Simulation summary

Q: What does DFT (PBE) give for trigonal Zn2NiO3 (P-3m1, No. 164) (-1% biaxial strain in the (0001) plane)?
A: The volume is 10 Å³ per atom.

Q: What does DFT-LDA give for trigonal LaMn2SbBi (P3m1, No. 156)?
A: The volume is 24 Å³ per atom.

Q: What does WC give for rock salt lanthanum monosulfide?
A: The volume is 25 Å³ per atom.
In experiments on it, the volume is 24.24 Å³/atom (diffraction).

Task: estimate the DFT (PBEsol) result for orthorhombic In2Ga3BSb6 (Pmm2, No. 25).
Answer: volume 28 Å³ per atom

Task: estimate the PET-OMat-S (machine-learned potential) result for orthorhombic TiNbSi4 (F222, No. 22) (-0.75% biaxial strain in the (001) plane).
Answer: volume 14 Å³ per atom

Task: estimate the PET-OMAD-S (machine-learned potential) result for Ti3Mo5CN7 (Cm).
Answer: volume 10 Å³ per atom

Task: estimate the DFT (PBEsol) result for Sr2LaBiO6 (P4/mmm).
Answer: volume 17 Å³ per atom

Q: What does DFT (PBEsol) give for monoclinic ordered Mg0.6Zn0.4S0.6Se0.4 (Cm, No. 8)?
A: The volume is 22 Å³ per atom.